{"formula": "ScRuZn5", "sg": "P4/mmm", "case": "-1.2% biaxial strain in the (001) plane", "xc": "HSE06", "electronic DOS in a window of about ±0.2 eV centered on the Fermi energy [states/eV per atom]": 0.498, "strain energy E_s [meV/atom]": 1.287, "average of the two in-plane principal stresses (tension taken as positive) [GPa]": -0.896}
{"formula": "tetragonal P1 Pt5 Ti1", "sg": "P4/mmm", "case": "(001) biaxial strain, ε = +3%", "xc": "MS2", "electronic DOS in a window of about ±0.2 eV centered on the Fermi energy [states/eV per atom]": 0.650}
{"formula": "tetragonal Ga1 Ni5 P1", "sg": "P4/mmm", "case": "(100) biaxial strain, ε = -2%", "xc": "PBEsol", "electronic DOS in a window of about ±0.2 eV centered on the Fermi energy [states/eV per atom]": 0.186, "strain energy E_s [meV/atom]": 9.926, "average of the two in-plane principal stresses (tension taken as positive) [GPa]": -7.104}
{"formula": "rhombohedral B1 Ga2 In1 Sb4", "sg": "R3m", "case": "at p = 1 GPa", "xc": "r2SCAN", "electronic DOS in a window of about ±0.2 eV centered on the Fermi energy [states/eV per atom]": 0.059}
{"formula": "Co2PtNi", "sg": "P4/mmm", "xc": "OFR2", "electronic DOS in a window of about ±0.2 eV centered on the Fermi energy [states/eV per atom]": 0.857, "avg. Fermi velocity v_F [10⁵ m/s]": 3.678, "spin polarization near the Fermi level [%]": -60.80, "max. atomic spin moment m_s [Bohr magnetons]": 1.822}
{"formula": "La4PtPS2", "sg": "P2/m", "xc": "r2SCAN+D3(BJ)", "electronic DOS in a window of about ±0.2 eV centered on the Fermi energy [states/eV per atom]": 0.695}
{"formula": "tetragonal Co2 Mg2 Si1", "sg": "P4/mbm", "case": "in the unit cell of Mg2Co2Ge", "xc": "r2SCAN", "electronic DOS in a window of about ±0.2 eV centered on the Fermi energy [states/eV per atom]": 0.711, "G_VRH [GPa]": 58.62, "Hill-averaged Young's modulus [GPa]": 146.2, "C11 [GPa]": 178.6, "C12 [GPa]": 96.45, "C13 [GPa]": 40.97}
{"formula": "tetragonal C1 Co2 Mg1 Ru1", "sg": "P4/mmm", "case": "under biaxial strain of +3% in the (001) plane, other dimensions fixed", "xc": "PBEsol", "electronic DOS in a window of about ±0.2 eV centered on the Fermi energy [states/eV per atom]": 0.977, "spin polarization near the Fermi level [%]": -74.12, "max. atomic spin moment m_s [Bohr magnetons]": 0.951, "MCA energy (positive for easy-axis anisotropy) [meV/atom]": -0.087, "magneto-crystalline anisotropy energy (MAE) per volume (positive values favour an easy axis) [MJ/m³]": -1.159, "orbital moment of the most magnetic element [Bohr magnetons]": 0.024}
{"formula": "tetragonal Li4 Zn3", "sg": "I4/mmm", "case": "in the unit cell of Ag4Zn3", "xc": "LDA", "electronic DOS in a window of about ±0.2 eV centered on the Fermi energy [states/eV per atom]": 0.328}
{"formula": "Au", "case": "(111) biaxial strain, ε = -0.75%", "xc": "r2SCAN", "electronic DOS in a window of about ±0.2 eV centered on the Fermi energy [states/eV per atom]": 0.271, "avg. Fermi velocity v_F [10⁵ m/s]": 14.22, "average of the two in-plane principal stresses (tension taken as positive) [GPa]": -0.536}
{"formula": "tetragonal Pd2 Pt1 Yb1", "sg": "P4/mmm", "case": "(001) biaxial strain, ε = +1.6%", "xc": "SCAN+rVV10", "electronic DOS in a window of about ±0.2 eV centered on the Fermi energy [states/eV per atom]": 0.826, "avg. Fermi velocity v_F [10⁵ m/s]": 3.847, "strain energy E_s [meV/atom]": 4.302, "average of the two in-plane principal stresses (tension taken as positive) [GPa]": 2.298}
{"formula": "tetragonal Ga5 Sn3", "sg": "P4/mmm", "xc": "r2SCAN", "electronic DOS in a window of about ±0.2 eV centered on the Fermi energy [states/eV per atom]": 0.445}
{"formula": "Nb5Te2", "sg": "I4/mmm", "xc": "rev-vdW-DF2", "electronic DOS in a window of about ±0.2 eV centered on the Fermi energy [states/eV per atom]": 0.872}
{"formula": "monoclinic Co4 Ga1 In1 Y4", "sg": "C2", "case": "NM calculation", "xc": "LDA", "electronic DOS in a window of about ±0.2 eV centered on the Fermi energy [states/eV per atom]": 0.871, "energy relative to the ferromagnetically initialized state [meV per Co atom]": 0.00}
{"formula": "Sc3S4", "sg": "C2/m", "case": "-2.25% biaxial strain in the (010) plane, other dimensions held", "xc": "r2SCAN", "electronic DOS in a window of about ±0.2 eV centered on the Fermi energy [states/eV per atom]": 0.279, "strain energy E_s [meV/atom]": 12.19, "average of the two in-plane principal stresses (tension taken as positive) [GPa]": -4.309}
{"formula": "hexagonal Ga1 Mn1 Os6", "sg": "P-6m2", "case": "in the unit cell of MnNi6Ga", "xc": "PBEsol", "electronic DOS in a window of about ±0.2 eV centered on the Fermi energy [states/eV per atom]": 0.765}
{"formula": "tetragonal Au1 In1 Pd2", "sg": "P4/mmm", "xc": "AM05", "electronic DOS in a window of about ±0.2 eV centered on the Fermi energy [states/eV per atom]": 0.179, "avg. Fermi velocity v_F [10⁵ m/s]": 6.323}
{"formula": "orthorhombic Fe1 O4 V1", "sg": "Cmmm", "xc": "r2SCAN", "remark": "doubtful: the cell may not be fully relaxed", "electronic DOS in a window of about ±0.2 eV centered on the Fermi energy [states/eV per atom]": 0.200, "spin polarization near the Fermi level [%]": 5.52, "max. atomic spin moment m_s [Bohr magnetons]": 3.783, "experiment": "Fe1 O4 V1 (P-1): ordered moment = 4.51 μB (for Fe, the largest of three sites, along the ellipse's major axis, at 2 K, by neutron diffraction)"}
{"formula": "D019 MoCo3", "sg": "P63/mmc", "case": "uniaxially strained by -2% along [1-100]", "xc": "LDA", "electronic DOS in a window of about ±0.2 eV centered on the Fermi energy [states/eV per atom]": 1.043, "spin polarization near the Fermi level [%]": 0.78, "max. atomic spin moment m_s [Bohr magnetons]": 0.102}
{"formula": "tetragonal Cu2 S4 V1 Zn1", "sg": "I-4", "xc": "r2SCAN", "electronic DOS in a window of about ±0.2 eV centered on the Fermi energy [states/eV per atom]": 0.313, "spin polarization near the Fermi level [%]": 99.97, "max. atomic spin moment m_s [Bohr magnetons]": 1.354}
{"formula": "tetragonal C1 Fe2 Sn1 W1", "sg": "P4/mmm", "xc": "rMGGAC", "electronic DOS in a window of about ±0.2 eV centered on the Fermi energy [states/eV per atom]": 0.535, "spin polarization near the Fermi level [%]": -78.12, "max. atomic spin moment m_s [Bohr magnetons]": 2.353}
{"formula": "cubic O1 Sn1 Ti3", "sg": "Pm-3m", "xc": "rVV10+SOC", "electronic DOS in a window of about ±0.2 eV centered on the Fermi energy [states/eV per atom]": 1.235, "max. atomic spin moment m_s [Bohr magnetons]": 0.481, "max. abs. orbital moment on a single atom [Bohr magnetons]": 0.011}
{"formula": "orthorhombic Mo1 Se1 Te1", "sg": "Pmn21", "xc": "LDA", "electronic DOS in a window of about ±0.2 eV centered on the Fermi energy [states/eV per atom]": 0.333, "G_VRH [GPa]": 81.71, "Hill-averaged Young's modulus [GPa]": 199.0, "ν (Hill average)": 0.218, "longitudinal wave speed c_L in a polycrystal [km/s]": 5.329, "S-wave velocity of the polycrystalline material [km/s]": 3.200}
{"formula": "rhombohedral Fe1 O3 Ti1", "sg": "R-3m", "case": "in the unit cell of TiRuO3", "xc": "v2-sregTM", "electronic DOS in a window of about ±0.2 eV centered on the Fermi energy [states/eV per atom]": 1.353, "spin polarization near the Fermi level [%]": 3.40, "max. atomic spin moment m_s [Bohr magnetons]": 2.359, "experiment": "unstrained Fe1 O3 Ti1 (R-3): ordered moment = 4 μB (for Fe, approximate, neutron diffraction)"}